PBE run on PdNiAg2 (Pmmm), +0.8% biaxial strain in the (010) plane (remark: doubtful) finished: density of states N(E) averaged over approximately E_F ± 0.2 eV = 0.980 states/eV per atom, electron spin polarization in an energy window around E_F = -57.64 %
PET-MAD-S 1.6 (machine-learned potential) run on Rb4PtPdC4 (P-3m1), -3% biaxial strain in the (0001) plane finished: strain energy E_s = 10.57 meV atom⁻¹, avg. in-plane stress (+ = tension) = -2.346 GPa
PW91 run on Sc2InGaO6 (R3) finished: theoretical VBM–CBM gap = 3.4 eV
LDA run on Ga4C (P-43m) finished: volume per atom = 15 A^3/atom
r²SCAN run on AsSb3 (Cm) (remark: doubtful) finished: density of states N(E) averaged over approximately E_F ± 0.2 eV = 0.052 states/eV per atom
rSCAN run on Ba2C (R-3m), on the lattice of Ba2N (remark: doubtful) finished: density of states N(E) averaged over approximately E_F ± 0.2 eV = 0.936 states/eV per atom
PET-OMAD-S (machine-learned potential) run on Ge3Si3N8 (Imm2), -1% biaxial strain in the (001) plane finished: strain energy E_s = 2.841 meV atom⁻¹, avg. in-plane stress (+ = tension) = -5.048 GPa
LAK run on FeSi (Fm-3m) (remark: not the ground state) finished: total magnetic moment per atom = 1.3 μ_B/atom; vs measured: FeSi (phase not stated): saturation moment per atom 0.1 μB (5 K, disordered alloy, per Fe atom, magnetisation measurements)
PBEsol run on Ni3Au3Sn2 (Pmm2) finished: formation energy per atom = 0.0 eV per atom
PBE0@PBE run on AlBNP (P-6m2) finished: theoretical VBM–CBM gap = 1.0 eV
PBEsol run on PdPtGeSi (Pm), +0.5% biaxial strain in the (001) plane finished: density of states N(E) averaged over approximately E_F ± 0.2 eV = 0.249 states/eV per atom, strain energy E_s = 0.422 meV atom⁻¹, avg. in-plane stress (+ = tension) = 1.088 GPa
r2SCANh run on GeSi2O6 (C222), at 6 GPa finished: theoretical minimum direct band gap = 6.149 eV
LDA run on rock-salt sodium chloride (Fm-3m), +2% uniaxial strain along [001] (remark: doubtful) finished: lowest zone-center optical phonon frequency (negative if imaginary) = 170.0 1/cm
rVV10 run on Ge2Y2Te5 (P-3m1), -0.75% biaxial strain in the (0001) plane finished: lowest zone-center optical phonon frequency (negative if imaginary) = -34.91 1/cm
r²SCAN run on SiNi3 (Pm-3m), on the lattice of PtNi3 finished: total magnetic moment per atom = 0.0 μ_B/atom
PBE+D3(BJ) run on GeSSe (P3m1) finished: G_VRH = 23.05 GPa, VRH Young's modulus = 57.99 GPa, elastic modulus C11 = 131.2 GPa, elastic modulus C12 = 42.22 GPa, elastic modulus C13 = 16.28 GPa, elastic modulus C33 = 33.85 GPa
PBEsol run on quaternary Heusler CrFeCoGa (F-43m) finished: average Fermi velocity = 1.750 10⁵ m/s
PBEsol run on Sc4InN5 (Immm), +1.5% biaxial strain in the (001) plane finished: volume per atom = 12 A^3/atom
Stillinger-Weber (force field) run on Cd2ZnS3 (I-4m2), +1.5% biaxial strain in the (001) plane finished: volume per atom = 23 A^3/atom
MACE-MPA-0 (machine-learned potential) run on cubic barium metaplumbate (Pm-3m) finished: ΔE relative to Imma = 21.75 meV atom⁻¹
EAM (force field) run on Pt3Ag (Cmmm), -0.5% uniaxial strain along [001] finished: volume per atom = 15 A^3/atom; vs measured: unstrained Pt3Ag (Pm-3m): volume 14.83 Å³/atom (diffraction)
PBE+D3(BJ) run on SbB7N8 (Cm), -1.5% uniaxial strain along [010] (remark: doubtful: the k-mesh, or the interpolation on it, may be too coarse) finished: density of states N(E) averaged over approximately E_F ± 0.4 eV = 0.040 states/eV per atom, strain energy E_s = 5.561 meV atom⁻¹, uniaxial tensile stress (negative in compression) = -10.36 GPa
PBE+D3(BJ) run on Zn2SSe (P3m1), -0.5% biaxial strain in the (0001) plane finished: directionally averaged hole effective mass (harmonic mean) = 0.347 m₀, strain energy E_s = 0.192 meV atom⁻¹, avg. in-plane stress (+ = tension) = -0.793 GPa
PBE run on Ga2SeS (Pmn21) finished: lowest zone-center optical phonon frequency (negative if imaginary) = 53.39 1/cm